Simulation summary

SOGGA predicts that cadmium zirconate [Pnma, no. 62] has a Hill shear modulus of 72.55 GPa, a Young's modulus (Voigt–Reuss–Hill average) of 192.0 GPa, a ν (Hill average) of 0.323, a longitudinal acoustic velocity (polycrystalline average) of 6.439 km s⁻¹ and a v_t (polycrystal) of 3.290 km s⁻¹.

LDA predicts that MnMg4Se4Te [I-4, no. 82] has a formation energy of -0.90 eV per atom.

PBEsol gives Ni2CoSb8 [P-1, no. 2] a lowest zone-centre optic mode frequency (negative when imaginary) of 49.51 cm^-1.

PBEsol predicts that SnAg2MgTe3Se [Cm, no. 8] (Cm order with 50% unlike pairs) has a cell volume per atom of 31.1 Å^3/atom.

HSE06 gives La2Ag3Al4Ge [P-4m2] a density of states within about 0.2 eV of the Fermi energy of 0.328 states/eV per atom.

PBEsol gives Al7Cu2Ni3Co2 [Amm2, no. 38] a density of states within about 0.4 eV of the Fermi energy of 0.392 states/eV per atom.

TPSS gives ZrSiC2 [P3m1, no. 156] (remark: doubtful: it includes the strain energy of another functional's geometry) a formation energy of -0.11 eV per atom.

PET-MAD-S 1.6 (machine-learned potential) predicts that LaCaSe2 [P4/mmm, no. 123] (+1.5% biaxial strain in the (001) plane) has a cell volume per atom of 28.1 Å^3/atom.

PBEsol0 predicts that Nb2Ca3O8 [R-3m, no. 166] has a calculated band gap of 6.37 eV.

Experimentally, BiOF (P4/nmm) at ambient pressure has a band gap of 3.64 eV (optical gap). mTASK gives bismuthyl fluoride [R-3m, no. 166] (at 3 GPa) a calculated minimum direct energy gap of 4.802 eV.

HSE06 predicts that Tl2GaAl2N5 [I-4m2] (on the lattice of In2GaAl2N5) has a calculated band gap of 0.87 eV.

r2SCAN gives PtPd5 [P-62m, no. 189] a compression modulus of 196 GPa.